First-principles data

PbCdBa in P6_3/mmc | PET-OMAD-S (machine-learned potential) (remark: doubtful: it relaxed to a cell whose proportions differ from the given one's by over 8%) | average volume per atom 33.4 Å3/atom
AgKO2 in C2/c, (001)-plane biaxial strain: +1.5%, cell clamped out of plane | r2SCAN | energy relative to the unstrained structure 1.605 meV per atom | mean in-plane normal stress in the tension-positive convention 0.836 GPa
γ-GaSe in R3m, uniaxially strained by +1.6% along [11-20] | r2SCAN+D3(BJ) | softest optical mode frequency at q = 0 (negative if unstable) 58.95 cm-1
InLaOSe2 in P4/nmm | MACE-MPA-0 (machine-learned potential) | softest optical mode frequency at q = 0 (negative if unstable) -32.23 cm-1
Cd2Zn2Se3Te in Cm | PET-OMAD-S (machine-learned potential) | average volume per atom 26.6 Å3/atom
SnY2Se in R-3m | SCAN+rVV10 | near-Fermi-level density of states (DOS, window half-width ≈ 0.2 eV) 0.364 states/eV per atom | average Fermi velocity 4.583 10⁵ m/s
Cu2SrMg in P6_3/mmc | PET-OMat-S (machine-learned potential) (remark: without LO-TO splitting) | highest optical phonon frequency at Γ 291 cm-1
Ga6InAs5Sb2 in Imm2, (001)-plane biaxial strain: -1% | PET-OMAD-S (machine-learned potential) | average volume per atom 24.8 Å3/atom
AlFeRh2 in P4/mmm | r2SCAN | E_form -0.70 eV/atom
Zr3Sc3Ru2Pd4 in I4/mmm, +1.6% biaxial strain in the (110) plane, other dimensions held | TM | near-Fermi-level density of states (DOS, window half-width ≈ 0.4 eV) 0.706 states/eV per atom
Bi4SOSe2Cl4 in Cm | r2SCAN+D3(BJ) | mean interatomic distance between sulfur and its 3 nearest neighbouring atoms 2.841 Å | mean interatomic distance between oxygen and its 3 nearest neighbouring atoms 2.266 Å
ZnBr2 in P-3m1 | HSE06+D3 | average volume per atom 25.9 Å3/atom; vs experimental value: ZnBr2 (I41/acd): volume 29.42 Å³/atom (diffraction)